SnCrRbSe4 [Pm, monoclinic], neutral Se monovacancy (VSe) (site 3 of 4), 28-atom simulation cell by TASK => net spin moment of the cell 12 μB, largest spin moment on one atom 3.572 μB
KNaAu2Se2 [Amm2], neutral Na interstitial, 24-atom cell, from the pure elements by r2SCAN => formation energy 0.69 eV
Cu3Ni2Mg(0001) surface [R-3m, rhombohedral], slab thickness = 12.5 Å by HSEsol (remark: doubtful) => density of states within about 0.2 eV of the Fermi level 0.473 states/eV per atom
AgCuCdSiTe4 [I-4], Au substituting for Cd, 1 in 5 by PBEsol => calculated gap between filled and empty levels 0.000 eV
Cd2HgS2Se [I-4m2], As substituting for S, 1 in 10 by HSE06 (remark: doubtful) => net spin moment of the cell 1 μB
Hf2Ge [I4/mcm, tetragonal], Ge-site Pb (PbGe), 1-in-8 replacement by r2SCAN+SOC => density of states within about 0.4 eV of the Fermi level 0.391 states/eV per atom
RuSrTeO6 [P312, trigonal] by r2SCAN+rVV10 => net magnetic moment 0.22 μB per atom
thortveitite-type In2Si2O7, Si-site B (BSi), 1-in-8 replacement by PBEsol => net spin moment of the cell 1 μB, largest spin moment on one atom 0.403 μB
Sc2SbSe [P-6m2, hexagonal], Sb-site As (AsSb), 1-in-12 replacement by HSE06 => density of states within about 0.4 eV of the Fermi level 0.357 states/eV per atom
CsPbBiCl6 [P312], (11-20) surface, 11.0 Å film by HSE06 => calculated smallest direct gap 4.291 eV
ordered SrGa1.5Al0.5 [P-6m2, hexagonal], Ga-site Sn (SnGa) (site 2 of 3), 1-in-12 replacement by r2SCAN => density of states within about 0.4 eV of the Fermi level 0.380 states/eV per atom
HfLi2F6 [P-31m, trigonal], neutral N in an interstitial position (N_i), 27-atom simulation cell by DD-PBE0 => calculated widest gap near the Fermi level 7.539 eV, calculated gap between filled and empty levels 7.539 eV
Al4ScY5 [P4/mmm, tetragonal] by PBEsol => density of states within about 0.4 eV of the Fermi level 0.731 states/eV per atom
Al3PtFe2 [P4/mmm, tetragonal] by LDA => net magnetic moment 0.09 μB per atom
Bi4S3O3 [Cc, monoclinic] by r2SCAN => hole mass (harmonic mean over directions) 0.974 m_e
stannite-type ZnCu2SiTe4, Zn-site Se (SeZn), 1-in-4 replacement by HSE06 => calculated widest gap near the Fermi level 0.566 eV, calculated gap between filled and empty levels 0.566 eV [observed: undoped ZnCu2SiTe4 (stannite, I-42m): band gap 1.47 eV (300 K, direct)]
Hg3ZnS4 [P-43m], Cd substituting for Zn, 1 in 4 by PBEsol => substitution energy 0.32 eV
ZnCu2GeTe4 [I-42m, tetragonal], Zn-site Ti (TiZn), 1-in-4 replacement by PBEsol (remark: doubtful: the moment doesn't fit the electron count, so bands are partly filled on this k-mesh) => net spin moment of the cell 0.512 μB, largest spin moment on one atom 0.313 μB
SnLi2F6 [P42/mnm, tetragonal], neutral Li antisite on the Sn site (LiSn), 36-atom simulation cell by BLYP => calculated widest gap near the Fermi level 3.784 eV, calculated gap between filled and empty levels 0.000 eV
monoclinic wolframite-type WCuO4 [P2/c, monoclinic] by PBEsol (remark: not the ground state) => volume 10.7 Å³ per atom [observed: WCuO4 (P-1): volume 11.02 Å³/atom (diffraction)]
Co2Cr(010) surface [Cmcm, orthorhombic], slab thickness = 12.8 Å by r2SCAN (remark: doubtful) => work function 4.86 eV
SrPt2GaAl [I-4m2], (100) surface, 8.4 Å film by HSE06 => calculated band gap 0.00 eV
Sc4Pt2CuZn, (11-20) film, about 9 Å thick ({110} on the underlying cubic axes), with Au for the outermost Cu by WC => work function 3.15 eV
SrAs2O6(10-11) surface [P63/mcm, hexagonal], slab thickness = 7.9 Å by r2SCAN+D3(BJ) => surface energy 0.96 J/m²